formula; space group; system; method; remark; result; experiment
Nb2Se; P4/nmm, #129; -; r2SCAN+D3(BJ); -; average volume per atom 18.7 Å^3/atom; Nb2Se (C2/m): volume 18.51 Å³/atom (diffraction)
ordered In0.8Al0.2P0.2As0.8; I-4m2, #119; (100) surface plane, 4.2-Å-thick slab; DFT (PBEsol); -; calculated minimum direct energy gap 1.525 eV; -
Pd2NiAu; P4/mmm, #123; (110) surface plane, 7.9-Å-thick slab; PBEsol+DMFT; -; "maximum long-time d-shell magnetic moment in the paramagnetic phase 0.917 Bohr magnetons; maximum equal-time d-shell moment 1.063 Bohr magnetons"; -
YSc6InN8; R3m; neutral Sc vacancy (site 5 of 6), 48-atom cell; HSE12; doubtful: the moment doesn't fit the electron count, so bands are partly filled on this k-mesh; "calculated widest band gap in the vicinity of the Fermi level 1.032 eV; calculated energy gap between occupied and unoccupied states 0.000 eV; M_tot per cell 2.555 Bohr magnetons; max. atomic spin moment ms 0.575 Bohr magnetons"; -
β-LiSn; I41/amd; (001) surface, 10.7 Å film; DFT (r2SCAN); -; surface energy σ 0.67 J/m^2; -
Co3PtCu4; P2/m, #10; neutral Cu_Pt center, supercell size: 32 atoms, reference: pure elements; DFT (r2SCAN); -; E_f 0.39 eV; -
Sr3Si5; P31m, #157; Ge_Si center (8-fold site), 1 of 15 replaced; r2SCAN+D3(BJ)-ATM; -; DOS within ~0.4 eV of EF 0.290 states/eV per atom; -
MoCo8; I4/mmm; -; DFT (PBEsol); -; "mass per unit volume 9.752 g/cm^3; average nearest-neighbor distance 2.426 Å; mean separation ⟨d⟩ between molybdenum and its 12 closest neighbors 2.507 Å"; -
UPd2S4; C2/c, #15; -; PBEsol+SOC; doubtful: the moment doesn't fit the electron count, so bands are partly filled on this k-mesh; "max. atomic spin moment ms 1.482 Bohr magnetons; maximum on-site orbital magnetic moment (absolute value) 2.346 Bohr magnetons"; -
VCrMoMn3; I4/mmm, #139; -; DFT (r2SCAN); doubtful; magnetization M 1.42 μB/atom; -
Fe2Co3Ni2; R3m, #160; (11-20) surface plane, 6.2-Å-thick slab; DFT (r2SCAN); -; "DOS within ~0.2 eV of EF 0.808 states/eV per atom; spin polarisation in the vicinity of the Fermi level -61.34 %; max. atomic spin moment ms 3.261 Bohr magnetons"; -
ordered Hf0.5Zr0.5Sb0.5As0.5; P-6m2, #187; -; DFT (PBEsol); -; incompressibility 120 GPa; -
V6MoFe; Pm-3; -; SCAN+rVV10; -; DOS within ~0.4 eV of EF 1.037 states/eV per atom; -
La4SbSe2S; Fmmm, #69; -; DFT (PBEsol); -; "DOS within ~0.4 eV of EF 0.535 states/eV per atom; mixing enthalpy with respect to Pmmm La4SbSe3 and Pmmm La4SbS3 8.823 meV per atom"; -
Sc2CrH6; Fm-3m, #225; -; DFT (r2SCAN); -; electron effective mass 0.61 m0; -
TiPtS4; I41md, #109; -; HSEsol; -; DOS within ~0.4 eV of EF 0.164 states/eV per atom; -
ordered GaSe0.375S0.625; P1, #1; neutral v_Ga center (site 1 of 8), 32-atom host supercell; PBE0; doubtful: the k-mesh, or the interpolation on it, may be too coarse; "calculated widest band gap in the vicinity of the Fermi level 1.389 eV; calculated energy gap between occupied and unoccupied states 0.346 eV"; -
hexagonal vanadium diboride; -; Cl_B center, 1 of 16 replaced; DFT (PBEsol); -; energy of substitution 8.55 eV; -
TiV5Co5Ir; Cm, #8; -; DFT (r2SCAN); -; E_f -0.28 eV/atom; -
CrAl8; I4/mmm, #139; -; PBEsol+DMFT; -; "maximum long-time d-shell magnetic moment in the paramagnetic phase 2.613 Bohr magnetons; maximum equal-time d-shell moment 3.097 Bohr magnetons"; -
CoPtNi5; R3m, #160; (11-20) surface plane, 5.1-Å-thick slab; DFT (r2SCAN); -; magnetization M 0.86 μB/atom; -
ordered VZn0.5Hg1.5Ga; Fmmm, #69; -; DFT (PBEsol); -; average volume per atom 16.4 Å^3/atom; -
Co2Al3; I4/mmm, #139; neutral v_Al center (next to 9 Al and 5 Co), 25-atom host supercell; DFT (r2SCAN); -; "DOS within ~0.4 eV of EF 0.360 states/eV per atom; spin polarisation in the vicinity of the Fermi level 29.15 %; M_tot per cell 4.048 Bohr magnetons; max. atomic spin moment ms 0.667 Bohr magnetons"; -
FrK2H3; P-3m1, #164; -; DFT (PBEsol); -; average volume per atom 25.2 Å^3/atom; -
B27-titanium monoboride; -; Pb_Ti center, Pb doping level: 6.25%; r2SCAN+SOC; -; DOS within ~0.4 eV of EF 0.444 states/eV per atom; -
scheelite-type barium molybdate(VI); I41/a, #88; -; hybrid DFT (HSE06); -; "calculated widest band gap in the vicinity of the Fermi level 5.733 eV; calculated energy gap between occupied and unoccupied states 5.733 eV"; optical gap 4.5 eV (scheelite, powder, ball-milled 5 h at 500 rpm, crystallite size 24 nm, UV-Vis absorption)
C40 chromium disilicide; P6222, #180; Sc_Cr center, 1 of 9 replaced; r2SCAN+rVV10; -; "M_tot per cell 1.031 Bohr magnetons; max. atomic spin moment ms 0.281 Bohr magnetons"; -
Pd2Se3; R-3c; neutral Pd-on-Se antisite, 30-atom cell, Se-rich; OFR2; doubtful: it includes the strain energy of another functional's geometry; E_f 2.08 eV; -
Ba2Sr2P2O; I4/mmm, #139; -; r2SCAN+D4; -; electron effective mass 0.27 m0; -
RbKAlF5; Pmmm, #47; neutral v_Al center, 32-atom host supercell; DFT (r2SCAN); -; "M_tot per cell 3 Bohr magnetons; max. atomic spin moment ms 0.612 Bohr magnetons"; -
Ti2NbMn3; P4/mmm; -; DFT (LDA); -; DOS within ~0.4 eV of EF 1.001 states/eV per atom; -
ScInSnF6; P3, #143; sheet, 1-layer slab; r2SCAN+rVV10; doubtful; cleavage energy Ecl 0.28 J/m^2; -